HfNbV₄ in R3̄m, no. 166 was studied in PBE, where its volume equals 15.7 Å³/atom.
Ba2Au in Fm-3m was studied in r2SCAN, where its volume equals 41.6 Å³/atom.
Within r2SCAN, Zn(OH)2·H2O in Pc is found to have a volume of 8.0 Å³/atom.
LaF3 in P63/mmc was studied in r2SCAN+rVV10, where its volume equals 13.6 Å³/atom. In experiments on it, the volume is 13.70 Å³/atom (diffraction).
Ta₃NbIrPt₃ in Pmm2, no. 25 (spin polarization neglected) was studied in PBE, where its volume equals 16.4 Å³/atom.
TiMnGe in P6̄2m, no. 189 was studied in r2SCAN, where its volume equals 15.3 Å³/atom.
AlCrF₅ in C2/c, no. 15 was studied in r2SCAN+U, where its volume equals 12.0 Å³/atom.
CaAs3 in P-1 was studied in r2SCAN+rVV10, where its volume equals 23.0 Å³/atom. As measured, it has a volume of 22.86 Å³/atom (diffraction).
Ni₈Zn₃Ga₃Sn₂ in Pm3̄m, no. 221 (spin polarization neglected) was studied in r2SCAN, where its volume equals 12.7 Å³/atom.
Within r2SCAN, Mn4Co2NiPd in P4/mmm is found to have a volume of 12.7 Å³/atom.
Within PBE, LaU2Se4 in I-42d is found to have a volume of 24.6 Å³/atom.
LuNi₃Ga₂ in P6/mmm, no. 191 was studied in r2SCAN, where its volume equals 14.2 Å³/atom.